First-principles data

| formula | symmetry | case | method | remark | result | measured |
|---|---|---|---|---|---|---|
| CsCl (cesium chloride) | Fm-3m | at the lattice parameters of RbCl | DFT-PBEsol | - | mean nearest-neighbor separation 3.272 Å; average nearest-neighbor distance at the 6-coordinate Cs site 3.272 Å | - |
| LuSc3O6 (lutetium scandium oxide) | R3 | - | DFT-PBE | - | mean atomic volume 12.2 A^3/atom | - |
| AlSbP2Br2 | P2/m | 1 GPa | DFT-PBEsol | - | mean atomic volume 22.8 A^3/atom | - |
| Pt3NiGe2Si2 | Pm | - | DFT-r2SCAN | doubtful: it includes the strain energy of another functional's geometry | formation enthalpy -0.52 eV/atom | - |
| ordered Sc0.8In0.2N | C2/m | - | DFT-PBE | - | static dielectric constant ε0 51.0 | - |
| BaPt2S3 | P41212 | -0.8% biaxial strain in the (001) plane | PET-OMAD-S (machine-learned potential) | - | mean atomic volume 23.1 A^3/atom | unstrained BaPt2S3 (P41212): volume = 23.55 Å³/atom (diffraction) |
| Cr | Im-3m | - | PET-OMat-S (machine-learned potential) | - | longitudinal wave velocity of the polycrystalline aggregate 6.957 km s⁻¹; shear sound speed (polycrystalline) 3.976 km s⁻¹; Debye temperature from elastic wave velocities 581.5 K | longitudinal speed of sound = 6.5 km/s (298 K), transverse speed of sound = 3.992 km/s (298 K, quasi-isotropic), Debye temperature = 630 K (low-temperature value) |
| ordered Ga0.125Al0.875As0.5Sb0.5 | Cm | +1.5% (100) biaxial strain | DFT-PBEsol | - | maximum first-shell bond length around arsenic 2.532 Å; lattice strain Δd/d0 of the (100) planes -0.696 % | - |